- NaCuMnSe2 (space group No. 8), Pb incorporated on the Cu sublattice, sublattice concentration 1/6: r²SCAN lattice parameter a 7.100 angstrom, b lattice parameter 4.229 angstrom, c lattice constant 7.289 angstrom, average distance from the dopant site to its 7 nearest neighbors 3.031 angstrom, atomic volume change ΔΩ/Ω_0 5.373 %
- URuGa5 (space group P4/mmm): GGA-PBEsol (remark: not the ground state) lattice parameter a 4.283 angstrom, c lattice constant 6.663 angstrom; vs measured: c = 6.8 Å (HoGa5Co type)
- Cu2ZrS3 (space group No. 11), ultrathin sheet, 3-layer-thick film: rVV10 cleavage energy 0.4 J/m2
- Ca2ScPt4Si3 (space group No. 21), neutral Ca monovacancy, 30-atom supercell, referenced to the pure elements: GGA-PBEsol E_form 3.3 eV
- La5Ir2O12 (space group No. 12), Mn incorporated on the Ir sublattice, sublattice concentration 1/4: r²SCAN average DOS within approximately ±0.4 eV of the Fermi level 0.164 states/eV per atom, spin polarization near E_F 14.14 %, total spin magnetic moment of the cell 1.996 μ_B, largest single-site spin moment (m_max) 2.667 μ_B
- CaY2GaO (space group No. 123): HSE06 volume 21 Å³ per atom
- FeCo3B4 (space group No. 6): r²SCAN lattice parameter a 3.922 angstrom, b lattice parameter 3.012 angstrom, c lattice constant 5.200 angstrom
- BaCaLaN2 (space group No. 10): LDA average DOS within approximately ±0.4 eV of the Fermi level 0.323 states/eV per atom
- LaZrTe3 (space group No. 12), Ti incorporated on the Zr sublattice, sublattice concentration 1/6: GGA-PBEsol substitution energy 0.6 eV
- CsYbI3 (space group Pnma), (001) surface, 4.2 Å film: HSE06 (remark: 4f levels left out) calculated lowest direct bandgap 4.058 eV
- Cu2Al3 (space group P-3m1), Ir substituting for Cu, 1 in 12: HSE06 average DOS within approximately ±0.4 eV of the Fermi level 0.219 states/eV per atom
- Cu2HfSe2Te (space group C2/m): PET-OMat-S (machine-learned potential) E_f -0.7 eV/atom
- Pb2CdS3 (space group Immm), (001) surface, 18.2 Å film: HSEsol conduction band minimum below the vacuum level 3.6 eV
- SrTaNO2 (space group No. 26): r²SCAN E_f -2.7 eV/atom
- IrAg2Zn5 (space group No. 12), neutral interstitial N atom, 32-atom supercell, referenced to the pure elements: r2SCAN+SOC (remark: doubtful: it includes the strain energy of another functional's geometry) E_form 1.8 eV
- PdNiSn2(10-10) surface (space group No. 164), 3.5 Å thick: HSE06 calculated electronic band gap 0.0 eV
- Sr2YCu3O6, (101) film, about 11 Å thick (on the ordered crystal's own axes), with Ag for the outermost Cu: r²SCAN WF 3.8 eV
- AgCd2GaSe4 (space group Cm): HSE06 calculated lowest direct bandgap 0.646 eV; vs measured: AgCd2GaSe4 (Pmn21): band gap = 1.7 eV (293 K, optical absorption edge)
- BaThSb2 (space group No. 166): GGA-PBEsol lowest Γ-point phonon frequency excluding acoustic modes (imaginary reported as negative) 76.25 cm⁻¹
- Sc4N2O3 (space group No. 12): GGA-PBEsol electron effective mass m* 1.30 m₀
- Hf3PtAl3Ge2(10-10) surface (space group No. 189), 17.6 Å thick: r²SCAN average DOS within approximately ±0.2 eV of the Fermi level 0.519 states/eV per atom
- MgRh2Pt (space group No. 123): LDA average DOS within approximately ±0.4 eV of the Fermi level 0.902 states/eV per atom
- Cs2NaErCl6 (space group No. 225): r²SCAN (remark: doubtful: the cells may be in different spin or electronic states, so their differences needn't come from the stated change) average DOS within approximately ±0.4 eV of the Fermi level 0.422 states/eV per atom
- IrAsTe(010) surface (space group No. 29), 6.2 Å thick: HSE06 calculated electronic band gap 1.5 eV
- ZrIn2Al (space group No. 139): GGA-PBEsol bulk modulus B 95 GPa
- LaZnAl (space group No. 12): AM05 calculated electronic band gap 0.0 eV
- FeCoP4 (space group No. 10), C incorporated on the P sublattice (next to 2 Co, 1 Fe and 1 P), sublattice concentration 1/16: r²SCAN substitution energy 3.1 eV
- MnCu3Al4(110) surface (space group No. 123), 4.1 Å thick: PBEsol+DMFT largest screened d-shell local moment in the paramagnetic phase 3.651 μ_B, largest instantaneous d-shell moment m_inst 3.763 μ_B
- Hg2ZnSe3 (space group No. 156), Cl incorporated on the Se sublattice (next to 4 Hg), sublattice concentration 1/12: r2SCAN+D3(BJ)-ATM (remark: doubtful) substitution energy -0.1 eV
- Ni4Cu4Zn (space group I4/mmm): GGA-PBEsol bulk modulus B 190 GPa
- Sc4Ru2GaSn (space group No. 166), neutral Sc antisite on the Ga site, 32-atom supercell, referenced to the pure elements: HSE06 (remark: doubtful: it includes the strain energy of another functional's geometry) E_form 1.9 eV
- SbAsN2O2 (space group P1): vdW-DF2 harmonic average of the effective mass of holes over crystal directions 2.164 m₀, ΔE_mix vs. Cc SbNO and Cc AsNO -9.152 meV per atom